Simulation summary

Crystal, Symmetry, Functional, Largest spin moment on one atom [μB], expt.
CrSBr, Pmmn, PW91+U, 2.990, "ordered moment 3.09 μB (orthorhombic FeOCl-type, for Cr, 1.8 K, neutron powder diffraction)"